Li4SSe [No. 166], As replacing S, 14.3% As
functional: GGA-PBE
unit cell dimension a: 4.190 Å
length of lattice vector c: 20.33 Å
mean dopant–neighbour distance over the 8 closest atoms: 2.617 Å
per-atom volume change ΔV/V0: 1.611 %

TlCl [No. 63], under -0.5% of biaxial strain in the (100) plane
functional: GGA-PBEsol
unit cell dimension a: 4.214 Å
lattice constant b: 11.82 Å
length of lattice vector c: 4.640 Å

EuPb3Te4 [No. 221]
functional: GGA-PBE
unit cell dimension a: 6.575 Å

SrAl2Si2 [No. 164], Ba replacing Sr, 1 in 6
functional: GGA-PBE
unit cell dimension a: 4.217 Å
length of lattice vector c: 7.498 Å
mean dopant–neighbour distance over the 6 closest atoms: 3.251 Å
per-atom volume change ΔV/V0: 1.334 %

SrCu2Sb2 [No. 129], Au replacing Cu (5-fold site), 25% Au
functional: GGA-PBE
unit cell dimension a: 4.585 Å
length of lattice vector c: 11.32 Å
mean dopant–neighbour distance over the 5 closest atoms: 2.869 Å
per-atom volume change ΔV/V0: 4.117 %

LaCuOS [No. 129]
functional: GGA-PBE
unit cell dimension a: 3.999 Å
length of lattice vector c: 8.554 Å
crystal density: 6.082 g/cm^3
avg. NN distance rNN: 2.395 Å
minimum nearest-neighbour distance: 2.368 Å
lab value: a = 3.996, c = 8.517 Å (diffraction), density 6.14 g/cm³ (measured density)

MoS2, Re replacing Mo in a sheet, 1 in 12
functional: GGA-PBE
unit cell dimension a: 3.196 Å
vertical height h between the lowest and highest atoms: 3.115 Å
mean dopant–neighbour distance over the 6 closest atoms: 2.389 Å
relative change in area per atom: 0.802 %

Te17I [No. 5]
functional: rev-vdW-DF2
unit cell dimension a: 7.581 Å
lattice constant b: 13.41 Å
length of lattice vector c: 12.04 Å

Si5GeN8 [Cc], B substituting for Si (site 2 of 5), 1 in 10
functional: r²SCAN
unit cell dimension a: 7.759 Å
lattice constant b: 13.45 Å
length of lattice vector c: 5.632 Å
mean dopant–neighbour distance over the 4 closest atoms: 1.597 Å
per-atom volume change ΔV/V0: -2.201 %

GeSb2Se4, I replacing Se (site 4 of 4) in a sheet, 1 in 16
functional: rev-vdW-DF2
unit cell dimension a: 3.995 Å
vertical height h between the lowest and highest atoms: 11.25 Å
mean dopant–neighbour distance over the 3 closest atoms: 3.250 Å
relative change in area per atom: 0.355 %

WSiC2 [P63mc]
functional: GGA-PBEsol
unit cell dimension a: 3.086 Å
length of lattice vector c: 11.18 Å

TaMoS2Se2 [No. 156], Bi replacing Se (next to 3 Mo), 1 in 8
functional: PBE+D3(BJ)
unit cell dimension a: 3.298 Å
length of lattice vector c: 12.37 Å
mean dopant–neighbour distance over the 3 closest atoms: 2.901 Å
per-atom volume change ΔV/V0: 1.057 %